Simulation summary

We ran GGA-PBEsol on ordered Sr0.5Ba0.5RuO3 [Fm-3m] (remark: doubtful) and found that its largest atomic spin magnetic moment is 0.976 Bohr magnetons.
When ordered Mg0.5Zn0.5CrO3 [R3] is calculated with PBE+U, the largest atomic spin magnetic moment is 2.140 Bohr magnetons.
When gadolinium metaborate (GdB3O6) [C2/c] is calculated with PBE0, the largest atomic spin magnetic moment is 6.848 Bohr magnetons.
Measurements on MnGa4 (Im-3m) find an ordered moment of 0.8 μB (cubic PtHg4 type, for Mn, 1.5 K, neutron powder diffraction). When MnGa4 [Im-3m] is calculated with GGA-PBEsol, the largest atomic spin magnetic moment is 1.187 Bohr magnetons.
We ran r2SCAN meta-GGA on MnSb2F8 [P21/c] and found that its largest atomic spin magnetic moment is 4.630 Bohr magnetons.
We ran GGA-PBE on Mn4NiP [Pccm] and found that its largest atomic spin magnetic moment is 2.430 Bohr magnetons.
In the lab, unstrained CrBr3 (rhombohedral BiI3 type, R-3) shows an ordered moment of 2.83 μB (for Cr, polarized neutron diffraction). We ran rev-vdW-DF2 on CrBr3 [R-3] (-1.5% uniaxial strain along [1-100]) and found that its largest atomic spin magnetic moment is 2.900 Bohr magnetons, its strain energy Es is 1.098 meV atom⁻¹ and its uniaxial stress (+ tensile, − compressive) is -0.849 GPa.
We ran GGA-PBE on Mg6Cu16Si7-type Ta6Ni16Ge7 and found that its largest atomic spin magnetic moment is 0.000 Bohr magnetons.
In experiments on YCrO3 (orthorhombic perovskite, Pnma), the ordered moment is 3 μB (for Cr, neutron diffraction). We ran GGA-PBE on yttrium chromite (YCrO3) [Pnma] (ferromagnetic (110) sheets with alternating magnetization) and found that its largest atomic spin magnetic moment is 2.271 Bohr magnetons.
When CdMnTe2 [Cm] is calculated with vdW-DF2, the largest atomic spin magnetic moment is 4.428 Bohr magnetons.
We ran PBE+U on Cd2Mn3O8 [C2/m] and found that its largest atomic spin magnetic moment is 3.200 Bohr magnetons.
As measured, GdN (Fm-3m) has an ordered moment of 7 μB (film, 79.4 nm, for Gd, SQUID saturation magnetisation). We ran r²SCAN+D3(BJ) on gadolinium mononitride (GdN) [Fm-3m] and found that its largest atomic spin magnetic moment is 6.790 Bohr magnetons.